DFT results

HSE06 gives substitutional Mg on the Sr site in BaSr<sub>2</sub>Ca<sub>3</sub> [P4/mmm] (1 out of 8) an average DOS within approximately ±0.4 eV of the Fermi level of 1.133 states/eV per atom.

AM05 gives Cu<sub>3</sub>Nb<sub>2</sub>O<sub>8</sub> [P-1] (remark: not the ground state) an average DOS within approximately ±0.4 eV of the Fermi level of 0.420 states/eV per atom, a spin polarisation near the Fermi level of -12.30 % and a max. atomic spin moment m<sub>s</sub> of 0.477 μB. Measurements on Cu3Nb2O8 (P-1) find an ordered moment of 0.89 μB (triclinic, polar helicoidal magnetic phase, powder, for Cu, 1.6 K).

HSE06 gives ordered TiPdAuIn<sub>0.5</sub>Al<sub>0.5</sub> [P-4m2] an average DOS within approximately ±0.4 eV of the Fermi level of 0.425 states/eV per atom.

r2SCAN+SOC gives a neutral vacant Te site (site 1 of 2) in Sc<sub>6</sub>Ge<sub>2</sub>PTe<sub>3</sub> [C2/m] (36-atom supercell) an average DOS within approximately ±0.4 eV of the Fermi level of 0.352 states/eV per atom.

mBEEF gives substitutional Ge on the In site in Y<sub>6</sub>PtIn<sub>2</sub> [P-62m] (1 out of 6) an average DOS within approximately ±0.4 eV of the Fermi level of 1.230 states/eV per atom.

PBEsol gives substitutional Cl on the C site in Hf<sub>4</sub>TiC<sub>2</sub>N<sub>3</sub> [Immm] (1 out of 6) an average DOS within approximately ±0.4 eV of the Fermi level of 0.330 states/eV per atom.

HISS gives neutral antisite Co on the Mn sublattice in Ti<sub>2</sub>MnIr<sub>2</sub>CoAl<sub>2</sub> [P-4m2] (32-atom supercell) an average DOS within approximately ±0.4 eV of the Fermi level of 0.144 states/eV per atom, a spin polarisation near the Fermi level of 94.35 %, a net μ<sub>spin</sub> per cell of 8 μB and a max. atomic spin moment m<sub>s</sub> of 4.113 μB.

r2SCAN+rVV10 predicts that neutral antisite vanadium on the Zr sublattice in ordered Hf<sub>0.5</sub>Zr<sub>0.5</sub>V<sub>2</sub> [F-43m] (24-atom supercell) has an average DOS within approximately ±0.4 eV of the Fermi level of 1.894 states/eV per atom.

HSE06 predicts that a neutral vacant O site (next to 1 Sn) in La<sub>6</sub>SnO<sub>12</sub> [R-3] (38-atom supercell) has an average DOS within approximately ±0.4 eV of the Fermi level of 0.716 states/eV per atom.

HSE06 gives a neutral vacant Fe site in FeNiAs [P31m] (27-atom supercell) (remark: not the ground state) an average DOS within approximately ±0.4 eV of the Fermi level of 0.244 states/eV per atom, a spin polarisation near the Fermi level of 18.15 %, a net μ<sub>spin</sub> per cell of 21.69 μB and a max. atomic spin moment m<sub>s</sub> of 3.282 μB.

PBEsol gives a neutral Zn vacancy in ScHfRhZn [F-43m] (32-atom cell) an average DOS within approximately ±0.4 eV of the Fermi level of 0.707 states/eV per atom.

HSE06 gives neutral antisite Cu on the Al sublattice (site 5 of 6) in Pt<sub>3</sub>CuAl<sub>6</sub> [P3m1] (40-atom supercell) an average DOS within approximately ±0.4 eV of the Fermi level of 0.167 states/eV per atom.

HISS predicts that substitutional K on the Ba site in Ba<sub>3</sub>Mg<sub>4</sub>Zn<sub>4</sub> [I-42m] (1 out of 9) has an average DOS within approximately ±0.4 eV of the Fermi level of 0.676 states/eV per atom.

LDA predicts that a neutral Zn-on-Co antisite in ZrCoZn4 [Pmma] (24-atom cell) has an average DOS within approximately ±0.4 eV of the Fermi level of 0.487 states/eV per atom.

HSE06 predicts that a neutral Br vacancy (4-fold site) in RbAgBr3 [I4/m] (30-atom cell) has an average DOS within approximately ±0.4 eV of the Fermi level of 0.228 states/eV per atom.

r2SCAN+D4 gives a neutral vacant Ga site (4-fold site) in Ca<sub>2</sub>ZnGa<sub>3</sub>Al<sub>4</sub> [P-4m2] (30-atom supercell) an average DOS within approximately ±0.4 eV of the Fermi level of 0.284 states/eV per atom.

r2SCAN+SOC predicts that substitutional Zr on the Ta site (next to 6 Mo and 2 Ta) in Ta<sub>2</sub>Mo [P-3m1] (1 out of 24) has an average DOS within approximately ±0.4 eV of the Fermi level of 0.977 states/eV per atom.

HSE06 gives substitutional Ni on the Fe site (site 3 of 4) in Fe<sub>4</sub>Co [P-3m1] (12.5% Ni substitution) an average DOS within approximately ±0.4 eV of the Fermi level of 0.547 states/eV per atom, a spin polarisation near the Fermi level of -58.65 %, a net μ<sub>spin</sub> per cell of 25.76 μB and a max. atomic spin moment m<sub>s</sub> of 3.151 μB.

PBEsol gives Y at a substitutional site in body-centered cubic tantalum (1 out of 32) an average DOS within approximately ±0.4 eV of the Fermi level of 1.292 states/eV per atom.

HSE06 predicts that TaTiCo<sub>3</sub>Ru<sub>3</sub> [Pm] has an average DOS within approximately ±0.4 eV of the Fermi level of 0.725 states/eV per atom.

r2SCAN+D3(BJ) predicts that a neutral vacant Ta site in TaRhZn<sub>2</sub> [P4mm] (32-atom supercell) has an average DOS within approximately ±0.4 eV of the Fermi level of 0.441 states/eV per atom.

r2SCAN predicts that TiSb2P2 [Amm2] has an average DOS within approximately ±0.4 eV of the Fermi level of 0.442 states/eV per atom, a polycrystalline shear modulus in the Voigt-Reuss-Hill approximation of 29.20 GPa, a Hill Young's modulus E<sub>H</sub> of 77.75 GPa, a highest Γ-point phonon frequency of the simulation cell of 317.7 cm-1, a Poisson's ratio (Hill) of 0.332 and a longitudinal sound speed in the polycrystalline material of 4.614 km s⁻¹.

TASK gives a neutral Zr vacancy in HfZr3P4 [Pm-3m] (32-atom cell) an average DOS within approximately ±0.4 eV of the Fermi level of 0.397 states/eV per atom.

mBEEF predicts that ordered Ba<sub>0.5</sub>Ca<sub>0.5</sub>ZnGe [P-3m1] has an average DOS within approximately ±0.4 eV of the Fermi level of 0.220 states/eV per atom.